Simulation summary

Experiment gives unstrained TiFeO3 (R-3) a volume of 10.53 Å³/atom (diffraction).
Task: estimate the DFT (PBE) result for ilmenite TiFeO3 in #148 (under biaxial strain of +3% in the (0001) plane).
Answer: atomic volume 10.9 Å3/atom

Task: estimate the DFT (PBE) result for a 2D sheet of AgGaSSe.
Answer: D(E) averaged from about 0.2 eV below to about 0.2 eV above EF 0.741 states/eV per atom

Q: What does RPBE give for PtAuAg2Zn4 in Pmmm (remark: doubtful: it includes the strain energy of another functional's geometry)?
A: The formation enthalpy is -0.15 eV atom⁻¹.

Task: estimate the PW91 result for BaAl2SnO6 in P4/mmm.
Answer: atomic volume 11.2 Å3/atom

Task: estimate the DFT (PBE) result for La2O3 in Ia-3 (on the lattice of Y2O3).
Answer: average distance from each atom to its closest neighbor 2.249 Å and mean distance d_avg of the 6 nearest atoms from the La site 2.298 Å

Q: What does PET-MAD-S 1.6 (machine-learned potential) give for Zr4Nb3N7 in C2/m?
A: The atomic volume is 11.6 Å3/atom.

Task: estimate the DFT-LDA result for GaPO4 in I-4 (+1.2% uniaxial strain along [110]).
Answer: E_strained − E_unstrained 0.163 meV atom⁻¹ and uniaxial stress (+ tensile, − compressive) 0.329 GPa

Q: What does DFT (PBEsol) give for MnFePd3Ni3 in #99 (-1.5% (001) biaxial strain, out-of-plane dimension fixed)?
A: The magnetization M is 1.19 μ_B/atom.

Q: What does DFT (PBEsol) give for Cu3PS4 in Pmn21 (+6.75% shear strain between [100] and [001])?
A: The lowest q = 0 optical phonon frequency ν_opt (minus sign if imaginary) is 65.28 cm⁻¹.

When InAs (F-43m) is measured, the volume is 27.79 Å³/atom (diffraction).
Q: What does GFN1-xTB (tight binding) give for rock-salt indium(III) arsenide?
A: The atomic volume is 19.5 Å3/atom.

When WSe2 (monolayer, P63/mmc) is measured, the hole mass is 0.45 m_e (monolayer, temperature dependence of Shubnikov-de Haas oscillation amplitude).
Q: What does GLLB-SC give for 2H-tungsten(IV) selenide (-3% (0001) biaxial strain, out-of-plane dimension fixed)?
A: The directionally averaged hole effective mass (harmonic mean) is 0.544 mₑ.

Task: estimate the r2SCAN meta-GGA result for La2Y2Lu2O9 in #156 (uniaxial strain ∥ [0001]: -1.2%) (remark: doubtful).
Answer: directionally averaged hole effective mass (harmonic mean) 4.947 mₑ

Task: estimate the r2SCAN meta-GGA result for alpha-Ti in P63/mmc (+0.5% uniaxial strain along [1-100]).
Answer: D(E) averaged from about 0.2 eV below to about 0.2 eV above EF 0.906 states/eV per atom, E_strained − E_unstrained 0.187 meV atom⁻¹ and uniaxial stress (+ tensile, − compressive) 0.729 GPa

Task: estimate the DFT (PBE) result for GaAl3O6 in R3 (-2.4% biaxial strain in the (0001) plane).
Answer: E_strained − E_unstrained 18.23 meV atom⁻¹ and mean in-plane stress (negative in compression) -13.50 GPa

Q: What does MACE-MPA-0 (machine-learned potential) give for MoRe6Co in #187 (+3% (11-20) biaxial strain, out-of-plane dimension fixed)?
A: The E_strained − E_unstrained is 52.35 meV atom⁻¹ and the mean in-plane stress (negative in compression) is 17.48 GPa.

Q: What does RPBE give for BaMgBiCl in #129 (under 1.5 GPa)?
A: The calculated bandgap is 0.00 eV.